DFT results

AlTi$_{2}$N in R$\bar{3}$m by r2SCAN -> phonon resistivity ρ$_{ph}$ perpendicular to c at T = 300 K 21.91 micro-ohm cm, 300 K lattice-scattering resistivity along c 23.10 micro-ohm cm, electron-phonon coupling constant λ 0.313, average distance an electron travels between collisions at 300 K 7.864 nm [measured: AlTi2N (P63/mmc): resistivity 39 μΩ cm (295 K)]
Zr$_{2}$SbP in P6$_{3}$/mmc by rSCAN -> ΔE$_{f}$ -1.30 eV/atom
2-MnP4 in P-1, -2% biaxial strain in the (010) plane by HSE06 (remark: without LO-TO splitting) -> highest-frequency Γ mode without LO–TO splitting 591 1/cm
orthorhombic Cu$_{2}$GeSe$_{3}$ by HSE12s+SOC (remark: doubtful) -> calculated band gap 0.29 eV [measured: band gap 0.8 eV]
SeS in P1, -1.5% biaxial strain in the (010) plane by rVV10 (remark: doubtful: it relaxed to a cell whose proportions differ from the given one's by over 8%) -> strain energy E$_{s}$ 2.022 meV/atom, mean in-plane stress (negative in compression) -0.852 GPa
RbLi2Bi in R-3m by PET-MAD-S 1.6 (machine-learned potential) -> ΔE$_{f}$ -0.60 eV/atom
Na$_{2}$CsAs in Fm$\bar{3}$m by SCAN -> ΔE$_{f}$ -0.38 eV/atom
V$_{2}$CoS$_{6}$ in C2/m by rVV10 -> electronic density of states near the Fermi level (within about 0.2 eV) 0.446 states/eV per atom, spin polarization near the Fermi level 68.39 %, maximum spin magnetic moment on a single atom 0.473 μ_B
Cu$_{5}$Au in P4/mmm by EAM (force field) -> mean atomic volume 12.9 Å3/atom
CoHf$_{4}$Si in I422 by PBEsol -> electronic density of states near the Fermi level (within about 0.2 eV) 1.053 states/eV per atom, VRH shear modulus G 40.75 GPa, VRH-averaged elastic modulus E 111.6 GPa, second-order elastic constant C$_{11}$ 207.9 GPa, second-order elastic constant C$_{12}$ 120.7 GPa, second-order elastic constant C$_{13}$ 120.0 GPa
AgZrTi in I4mm by PBEsol -> second-order elastic constant C$_{13}$ 107.7 GPa, second-order elastic constant C$_{33}$ 150.3 GPa, second-order elastic constant C$_{44}$ 72.33 GPa, directionally averaged bare plasma frequency 3.684 eV, in-plane Drude plasma frequency 3.414 eV, Drude ħω_p (c-axis component) 4.171 eV
Sn2S3Te in P3m1 by RPA@r²SCAN (remark: doubtful: it includes the strain energy of another functional's geometry) -> ΔE$_{f}$ -0.38 eV/atom
Ca$_{4}$As$_{2}$ClBr in P2/m by PBEsol (remark: doubtful) -> conduction-band effective mass 0.43 mₑ
Zn$_{2}$Cd$_{4}$Se$_{3}$STe$_{2}$ in C2 by PBEsol -> mean atomic volume 27.4 Å3/atom
HfZrSb in C2/c by optPBE-vdW -> ΔE$_{f}$ -0.50 eV/atom
Sn4Ge2SeTe5 in P3m1 by r2SCAN -> second-order elastic constant C$_{33}$ 30.48 GPa, second-order elastic constant C$_{44}$ 22.78 GPa, Poisson's ratio ν$_{H}$ in the Hill approximation 0.233, longitudinal sound velocity v$_{l}$ (polycrystalline) 3.053 km s⁻¹, speed of sound (shear waves, polycrystal) 1.801 km s⁻¹, θ$_{D}$ from elastic constants 190.3 K
YVO4 in Cmcm by GAM (remark: doubtful: it includes the strain energy of another functional's geometry) -> ΔE$_{f}$ -2.60 eV/atom
MgCaSrP$_{2}$ in Cmc2$_{1}$ by r2SCAN -> ε$_{s}$ 14.7
c-BP by HSE03 -> calculated band gap 1.79 eV [measured: band gap 2.0 eV (zinc blende)]
PtNiCa$_{2}$N in P4/mmm by r2SCAN -> ΔE$_{f}$ -0.79 eV/atom
AlNi$_{2}$AgO$_{4}$ in I$\bar{4}$2m, +2.4% biaxial strain in the (110) plane, other dimensions held by HSE06 -> magnetization M 0.50 Bohr magnetons per atom
Ga2Al3Bi5 in I-4m2 by r²SCAN+SOC -> mean atomic volume 32.4 Å3/atom
SnS$_{2}$ in R$\bar{3}$m, +1.5% uniaxial strain along [1-100] by rVV10 -> lowest Γ-point phonon frequency excluding acoustic modes (imaginary reported as negative) 24.92 1/cm
KAlGeO4 in I-4, on the lattice of KAlSiO4 by PBEsol -> ε$_{s}$ 5.6
CdZn$_{2}$O$_{3}$ in Immm by r2SCAN -> mean atomic volume 10.9 Å3/atom
SnAu$_{2}$Pd$_{2}$ in I4/mmm by PBEsol -> ΔE$_{f}$ -0.29 eV/atom
Ba$_{3}$O$_{2}$Te in P$\bar{3}$m1 by MACE-MPA-0 (machine-learned potential) -> lowest Γ-point phonon frequency excluding acoustic modes (imaginary reported as negative) 22.07 1/cm
Al$_{2}$GaP$_{3}$ in Imm2, +2% uniaxial strain along [100] by PET-OMat-S+D3(BJ) (machine-learned potential) -> directionally averaged lattice thermal conductivity κ$_{L}$ at 300 K 39.94 W/m-K, orientation-averaged phonon thermal conductivity at 300 K for isotopically pure material 40.82 W/m-K
BaBeAsH in P3m1 by MACE-MPA-0 (machine-learned potential) -> ΔE$_{f}$ -0.69 eV/atom
GaInP$_{2}$ in P3m1, -2.25% uniaxial strain along [1-100] by DSH -> calculated minimum direct band gap 1.504 eV [measured: unstrained Ga0.5In0.5P (alloy, F-43m): band gap 1.9 eV (298 K, direct, random alloy (disordered Ga/In))]
PdPtCo$_{2}$Si$_{2}$ in P4mm, +0.75% uniaxial strain along [110] by HSE06 -> mean atomic volume 12.4 Å3/atom
MoAs2 in Fd-3m by r2SCAN -> ΔE$_{f}$ 0.60 eV/atom